DFT-LDA run on Sc2AlGaO6 [R3] (remark: doubtful: it includes the strain energy of another functional's geometry) finished: E_form = -3.4 eV/atom
DFT (PBEsol) run on NiCu4Al5 [Cm] (remark: doubtful: it includes the strain energy of another functional's geometry) finished: E_form = -0.3 eV/atom
optB88-vdW run on ordered Hf0.5Zr0.5S2 [C2/m], freestanding sheet, 1 layer finished: E_form = -1.8 eV/atom
DFT (PBE) run on FeNiTlS2 [I-4m2] (remark: not the ground state; doubtful: it includes the strain energy of another functional's geometry) finished: E_form = -0.3 eV/atom
PET-OMAD-S (machine-learned potential) run on marcasite-type CuSe2 finished: E_form = -0.1 eV/atom [measured: formation enthalpy = -43.1 kJ/mol (at 298 K, by calorimetry)]
r2SCAN+rVV10 run on rhombohedral Bi2Se3 (remark: doubtful: it includes the strain energy of another functional's geometry) finished: E_form = -0.4 eV/atom [measured: formation enthalpy = -139 kJ/mol (at 298 K, by electromotive force measurements)]
optB86b-vdW run on TaVP2 [Imm2] (remark: doubtful: it includes the strain energy of another functional's geometry) finished: E_form = -0.9 eV/atom
DFT (PBE) run on Re3Co [P63/mmc] (remark: doubtful: it includes the strain energy of another functional's geometry) finished: E_form = 0.0 eV/atom
DFT (PBEsol) run on cubic PdSe2 (remark: doubtful: it includes the strain energy of another functional's geometry) finished: E_form = -0.3 eV/atom
DFT (PBE) run on Sr2ZnS3 [Pnma] finished: E_form = -1.7 eV/atom
r2SCAN+D3(BJ) run on NbMoReS6 [Cm] finished: E_form = -1.1 eV/atom
r2SCAN+rVV10 run on Ga3PAs2 [Imm2] (remark: doubtful: it includes the strain energy of another functional's geometry) finished: E_form = -0.4 eV/atom